First-principles data

ZnAsI (Cmcm); HSE06+D3(BJ); calculated minimum direct band gap 0.563 eV; hole effective mass (harmonic mean over directions) 0.320 m_e
calcium pyrovanadate (Ca2V2O7) (C2/m); r2SCAN meta-GGA; static dielectric constant 8.9
FrPdH (Cmcm); HSE06 hybrid DFT; calculated energy band gap 1.81 eV
Ag2Au2Al (C2/m); DFT (PBEsol); ΔEf -0.20 eV per atom
BN (F-43m), +2% uniaxial strain along [001], other dimensions held; r2SCAN+D3(BJ); static dielectric constant 7.0; vs experiment: unstrained BN (zincblende, F-43m): static permittivity 7.1
CdZn3Te4 (R3m), +4.5% strain along [11-20], no Poisson relaxation; r2SCAN meta-GGA; lowest zone-centre optic mode frequency (negative when imaginary) 29.87 cm^-1
In3Al2GaP5Bi (Cm); MS-PBEl (remark: doubtful: it includes the strain energy of another functional's geometry); ΔEf -0.25 eV per atom
copper aluminum ditelluride (CuAlTe2) (Pm), pressurized to 1.5 GPa; r2SCAN+D3(BJ); unit-cell parameter a 4.048 Å; lattice parameter b 4.045 Å; cell length c 6.043 Å; mass density 5.802 g/cm³; average nearest-neighbor distance ⟨dNN⟩ 2.626 Å; shortest Al–X distance (X in the first shell) 2.628 Å; vs experiment: CuAlTe2 (chalcopyrite, I-42d) at ambient pressure: density 5.5 g/cm³
TaCo2Al (Fm-3m), -1.5% biaxial strain in the (001) plane; SevenNet-0 (machine-learned potential) (remark: without LO-TO splitting); highest phonon wavenumber at q = 0 (without LO–TO splitting) 233 cm^-1
Li4NCl (R-3m); DFT (PBEsol); me* 0.42 m_e
Y2Sc3In2N7 (R3m), biaxially strained by -1.5% in the (0001) plane; DD-PBE0; calculated minimum direct band gap 1.907 eV
Ba2CaMoO6 (C2/m); r2SCAN meta-GGA (remark: without LO-TO splitting); highest phonon wavenumber at q = 0 (without LO–TO splitting) 800 cm^-1; vs experiment: Ba2CaMoO6 (Fm-3m): highest zone-centre phonon 802 cm⁻¹ (powder, Raman)